Computed values

## Cu2CoSnS4 (space group Fmm2), +3% uniaxial strain along [010]
DFT-PBEsol results
maximum site-projected spin moment: 1.819 Bohr magnetons
strain energy per atom: 4.210 meV/atom
σ_uniaxial (tensile > 0): 2.525 GPa

## CoCu (space group Pmm2), +1.5% biaxial strain in the (001) plane, other dimensions held
DFT-PBE results
total magnetic moment per atom: 0.79 μB per atom

## CaCu5-type Co5La
DFT-PBEsol results
unit cell dimension a: 4.927 Å
unit-cell edge length c: 3.925 Å
theoretical density: 8.726 g/cm^3
nearest-neighbor distance averaged over all atoms: 2.494 Å
shortest bond length from Co to its first coordination sphere: 2.424 Å
distance from Co to its farthest first-shell neighbor: 2.463 Å
expt.: a = 5.105, c = 3.996 Å (CaCu5 type), density 8.03 g/cm³ (X-ray density)

## AlBi3Sc2 (space group P-6m2)
r²SCAN+rVV10 results
V/N: 27.2 Å³ per atom

## Sc2BiAlO6 (space group R3)
MACE-MPA-0 (machine-learned potential) results
frequency of the lowest Γ-point optical mode (negative values denote imaginary frequencies): 124.6 cm-1

## O4Sn3Zn (space group P4mm), on the lattice of CdSn3O4
optB88-vdW results
hole effective mass m_h* harmonically averaged over directions: 1.213 mₑ

## BaSrZrGeO6 (space group F-43m)
rigid-ion Morse (force field) results
isotropic aggregate V_P: 7.104 km s⁻¹
speed of sound (shear waves, polycrystal): 3.915 km s⁻¹
Debye temperature derived from elastic moduli: 553.2 K

## ZrTiSi2 (space group Pmn21), +1.2% biaxial strain in the (001) plane
PET-OMat-S (machine-learned potential) results
V/N: 16.7 Å³ per atom

## GaI3O9 (space group P63)
DFT (r2SCAN) results
calculated direct band gap: 3.748 eV
expt.: band gap 3.94 eV (powder, optical measurement)

## ordered In0.5Ga0.5P0.5As0.5 (space group R3m), -1.2% biaxial strain in the (0001) plane
DFT (LDA) results
strain energy per atom: 3.314 meV/atom
average in-plane stress (σ_xx + σ_yy)/2 (tensile > 0): -1.830 GPa

## L10 AuCu, at 3 GPa
PET-OMat-S (machine-learned potential) results
V/N: 14.6 Å³ per atom
expt.: AuCu (P4/mmm) at ambient pressure: volume 14.39 Å³/atom (diffraction)

## Pb7S4Se3 (space group R-3m)
DFT-PBE results
V/N: 28.3 Å³ per atom